DFT results

compound & space group & method & remark & result & experimental value \\
\hline
InSnTe$_{3}$ & P$\bar{3}$1m & HSE06 hybrid DFT & - & calculated E$_{gap}$ 0.68 eV & - \\
Tl3Y3HfTe8 & R-3m & r²SCAN+rVV10 & - & formation energy from the elements -1.17 eV per atom & - \\
BiGaO$_{3}$ & Pmc2$_{1}$ & r2SCAN meta-GGA & - & DOS effective mass m$_{d}$* of the conduction band 0.70 mₑ; CB effective density of states at 300 K 1.5e+19 cm⁻³; spacing of the two lowest CBs 0.00 eV; valence-band hole effective mass 1.4 mₑ; DOS effective mass m*$_{DOS}$ (holes) 1.4 mₑ; VB effective density of states at 300 K 4.1e+19 cm⁻³ & - \\
FSeY & P4/nmm & HSE06 hybrid DFT & - & calculated E$_{gap}$ 1.86 eV & - \\
Ba$_{2}$BePaS$_{5}$ & P2$_{1}$ & r²SCAN+rVV10 & - & volume per atom 26.0 Å3/atom & - \\
CoMn$_{2}$ & Cmcm & r2SCAN meta-GGA & - & average QTAIM charge of Mn 0.26 e; average QTAIM charge of Co -0.52 e & - \\
BaIn2O4 & P21/c & r2SCAN meta-GGA & - & shear elastic modulus 47.2 GPa; modulus of elasticity in tension 126 GPa; Poisson's ratio ν 0.33; density 6.91 g/cm^3; hydrostatic bulk modulus 124 GPa; elastic anisotropy index Aᵁ 0.70 & - \\
O$_{6}$PdSnSr$_{2}$ & P2$_{1}$/c & r2SCAN meta-GGA & - & DOS effective mass m$_{d}$* of the conduction band 2.3 mₑ; CB effective density of states at 300 K 8.6e+19 cm⁻³; spacing of the two lowest CBs 0.00 eV; valence-band hole effective mass 2.5 mₑ; DOS effective mass m*$_{DOS}$ (holes) 4.5 mₑ; VB effective density of states at 300 K 2.4e+20 cm⁻³ & - \\
Ni$_{2}$Ta$_{2}$Zn & P4/mbm & r2SCAN meta-GGA & metallic, and in good metals electrons carry most of the heat & Pugh's ratio B/G 2.57; longitudinal speed of sound 5.00 km s⁻¹; transverse speed of sound 2.53 km s⁻¹; average acoustic velocity 2.84 km s⁻¹; Debye temperature (Θ$_{D}$) 348 K; minimum lattice thermal conductivity 0.95 W/(m·K) & - \\
AgAl$_{2}$Y$_{3}$ & P4/mmm & r2SCAN meta-GGA & - & calculated E$_{gap}$ 0.00 eV & - \\
Ba2PtZn6 & P-3m1 & r2SCAN meta-GGA & - & Ba 5p orbital occupancy per atom 6.0; barium 5p band centre (filled states only, Fermi level at zero) -13.77 eV; Pt 5d orbital occupancy per atom 9.4; platinum 5d band centre (filled states only, Fermi level at zero) -3.13 eV; Zn 3d orbital occupancy per atom 10; zinc 3d band centre (filled states only, Fermi level at zero) -7.39 eV & - \\
AlNb$_{12}$Zn$_{3}$ & Pmmm & r2SCAN meta-GGA & - & plasma frequency ω$_{p}$ 3.71 eV; v$_{F}$,rms 3.15 ×10⁵ m/s; λ × ρ$_{0}$ 12.3 ×10⁻¹⁶ Ω m²; min. plasma freq. 3.56 eV; Drude plasma energy (maximum over directions) 3.82 eV; resistivity scaling figure of merit ρλ for the best axis 11.6 ×10⁻¹⁶ Ω m² & - \\
Ca$_{2}$Mg$_{3}$Rh$_{2}$ & C2/m & r2SCAN meta-GGA & - & volume per atom 21.8 Å3/atom & - \\
AlCr$_{4}$V$_{5}$ & P4/mmm & r2SCAN meta-GGA & - & D(E$_{F}$) 0.84 per eV per atom & - \\
CrFeMgO$_{4}$ & P4$_{1}$22 & r2SCAN meta-GGA & - & average iron spin moment with its induced spin polarisation included 4.89 μ_B; average chromium spin moment with its induced spin polarisation included 2.91 μ_B & - \\
ordered Mg$_{0.5}$Hg$_{0.5}$Te & P$\bar{4}$m2 & r²SCAN+rVV10 & - & stiffness matrix element C$_{11}$ 63.1 GPa; stiffness matrix element C$_{12}$ 24.8 GPa; stiffness matrix element C$_{13}$ 35.2 GPa; stiffness matrix element C$_{33}$ 48.5 GPa; stiffness matrix element C$_{44}$ 18.5 GPa; stiffness matrix element C$_{66}$ 7.8 GPa & - \\
MgCoP2O7 & P-1 & r²SCAN+U & - & T$_{MFA}$ 7.5 K; Curie–Weiss temperature -4.3 K & - \\
Ag$_{2}$S$_{3}$Zr & Cc & r2SCAN meta-GGA & - & stiffness matrix element C$_{46}$ -10.0 GPa & - \\
BaBe$_{2}$CoF$_{8}$ & C2/m & r²SCAN+U & - & site-projected magnetic moment of Co 2.63 μ_B & - \\
C$_{10}$H$_{8}$ClMnN$_{3}$O$_{2}$ & P$\bar{1}$ & HSE06 hybrid DFT & - & calculated minimum vertical gap between the valence and conduction bands 3.47 eV & - \\
Ba2Sr8Mg & C2/m & r2SCAN meta-GGA & - & shortest Sr–Sr bond length 3.95 Å; closest Sr–Mg contact distance 3.96 Å; closest Ba–Mg contact distance 4.06 Å & - \\
CaTiO3 & Imma & r2SCAN meta-GGA & - & shear elastic modulus 105 GPa; modulus of elasticity in tension 266 GPa; Poisson's ratio ν 0.27; density 4.03 g/cm^3; hydrostatic bulk modulus 191 GPa; elastic anisotropy index Aᵁ 0.16 & CaTiO3 (Pnma): shear modulus 106 GPa (ultrasonic interferometry), bulk modulus 176 GPa; CaTiO3 (perovskite, Pnma): Poisson's ratio 0.25; CaTiO3 (perovskite, optically isometric): density 4.05 g/cm³ (stabilised by a few per cent calcium aluminate in solid solution) \\
Sb4O6I & C2/m & r²SCAN+rVV10 & - & plasma frequency ω$_{p}$ 0.88 eV; v$_{F}$,rms 1.50 ×10⁵ m/s; λ × ρ$_{0}$ 102 ×10⁻¹⁶ Ω m²; min. plasma freq. 0.39 eV; Drude plasma energy (maximum over directions) 1.15 eV; resistivity scaling figure of merit ρλ for the best axis 64.4 ×10⁻¹⁶ Ω m² & - \\
CaBi2O4 & Imma & r2SCAN meta-GGA & - & average QTAIM atomic volume of Ca 11.9 Å³; average QTAIM atomic volume of Bi 20.5 Å³; average QTAIM atomic volume of O 16.4 Å³ & - \\
zinc-blende BP & - & HSE06 hybrid DFT & - & calculated E$_{gap}$ 1.96 eV & band gap 2.0 eV (adamantine, 300 K) \\
Au$_{3}$Cs$_{3}$Tl & C2/m & r2SCAN meta-GGA & - & total DOS at the Fermi energy calculated with SOC 0.25 per eV per atom & - \\
P$_{15}$Sn & P$\bar{1}$ & r²SCAN+rVV10 & - & total DOS at the Fermi energy calculated with SOC 0.12 per eV per atom & - \\
BaLa$_{4}$ & I4/mmm & r2SCAN meta-GGA & - & formation energy from the elements 0.04 eV per atom & - \\
MoPa$_{2}$Si$_{2}$ & P4/mbm & r2SCAN meta-GGA & - & V$_{zz}$(Mo) 13.3 ×10²¹ V/m²; Mo-site field-gradient asymmetry parameter 0.00; Mo quadrupolar coupling constant C$_{Q}$ (absolute value) 7.08 MHz; highest pure quadrupole resonance frequency of molybdenum 2.13 MHz; V$_{zz}$(Si) 2.02 ×10²¹ V/m²; Si-site field-gradient asymmetry parameter 0.39 & - \\
GeIrLaN & P4/nmm & r2SCAN meta-GGA & - & Re(ε) at 633 nm 8.3; imaginary part of the dielectric function at 633 nm 6.1 & - \\
V2CrPtN & P4/mmm & r2SCAN meta-GGA & - & interband part of Im ε(ω) at a photon energy of 0.5 eV 41; interband part of Im ε(ω) at a photon energy of 0.75 eV 40; interband part of Im ε(ω) at a photon energy of 1 eV 32; interband part of Im ε(ω) at a photon energy of 1.25 eV 31; interband part of Im ε(ω) at a photon energy of 1.5 eV 32; interband part of Im ε(ω) at a photon energy of 2 eV 25 & - \\
Cs2PbCdF6 & Fm-3m & r2SCAN meta-GGA & - & formation energy from the elements -2.72 eV per atom & - \\